Compound & Space group & Functional & Remark & Maximum zone-center phonon frequency (no LO-TO splitting) [1/cm] & measured \\
\hline
2H-SiC & P63mc & DFT-PBEsol & without LO-TO splitting & 826 & SiC (3-layer polytype, F-43m): highest zone-centre phonon = 795 cm⁻¹ (Raman) \\